Computed values

## Cd5ZnSe5Te (space group Pmm2)
M06-HF results
computed bandgap energy: 6.31 eV

## LaSeTeTl (space group P-6m2), under biaxial strain of -1.6% in the (0001) plane
mBEEF results
average volume per atom: 35.1 Å³ per atom

## HfN (hafnium nitride) (space group P6₃/mmc), P63/mmc symmetry prior to optimization
HSE results
formation energy: -1.75 eV per atom
observed: HfN (Fm-3m): formation enthalpy = -369.3 kJ/mol (298 K)

## CuF₆Rb (space group R-3m), cell parameters taken from RbAgF₆
GGA-PBEsol results
computed bandgap energy: 0.46 eV

## LiZnCdGaSe4 (space group I-4), +2.25% biaxial strain in the (110) plane
HSE results
lattice constant c: 11.56 Å
calculated density: 4.670 g/cm^3
average nearest-neighbor distance: 2.486 Å
smallest first-neighbour distance of lithium: 2.571 Å
longest Li–X distance (X = first-shell neighbor): 2.613 Å
lattice strain Δd/d_0 of the (110) planes: -1.736 %

## Ge₂SnTe₄ (space group C2/m), under biaxial strain of -2.4% in the (001) plane
MS-B86bl results
DOS near E_F (about ±0.2 eV): 0.391 states/eV per atom

## AsMgNi (space group F-43m)
PET-OMat-S (machine-learned potential) results
polycrystalline longitudinal elastic wave velocity v_l: 5.218 km/s
shear sound speed (polycrystalline): 2.806 km/s
Debye temperature derived from elastic moduli: 368.9 K

## ordered CuLuSe₁.₇₅S₀.₂₅ (space group Imm2)
GGA-PBEsol results
harmonic mean of the directional hole effective masses: 1.098 m_0

## Ag₆O₆Se (space group R-3), under biaxial strain of +1% in the (11-20) plane
PET-OMat-S (machine-learned potential) results
ΔE vs. the undeformed cell: 0.511 meV per atom
avg. in-plane stress (+ = tension): 0.595 GPa

## NaSnSb (space group P63mc)
HSE results
remark: doubtful: it includes the strain energy of another functional's geometry
formation energy: -0.27 eV per atom

## CaGaPt₂Y (space group Imm2)
HISS results
DOS near E_F (about ±0.2 eV): 0.482 states/eV per atom

## Ag3BiO6 (space group Cmmm)
r²SCAN results
calculated density: 7.728 g/cm^3
average nearest-neighbor distance: 2.063 Å
cell length a: 7.236 Å
b lattice parameter: 10.46 Å
lattice constant c: 3.569 Å
mean distance between the Ag site and its first-shell neighbors: 2.124 Å

## VHfS4 (space group I-4)
r²SCAN results
formation energy: -1.10 eV per atom

## orthorhombic lanthanum titanium trioxide (space group Pnma), -1.6% uniaxial strain parallel to [001]
r²SCAN results
cell length a: 5.656 Å
b lattice parameter: 7.924 Å
lattice constant c: 5.473 Å
calculated density: 6.358 g/cm^3
average nearest-neighbor distance: 2.100 Å
smallest first-neighbour distance of oxygen: 2.008 Å
observed: LaTiO3 (orthorhombic perovskite, GdFeO3-type, Pnma): a = 5.634, b = 5.616, c = 7.915 Å (293 K, Pbnm setting, high-resolution neutron powder diffraction, on the paper's own axes)

## C20H10N2 (space group P-1), at 4 GPa
LDA results
computed bandgap energy: 0.62 eV

## C49 zirconium disilicide, under 10 GPa pressure
rSCAN results
DOS near E_F (about ±0.2 eV): 0.187 states/eV per atom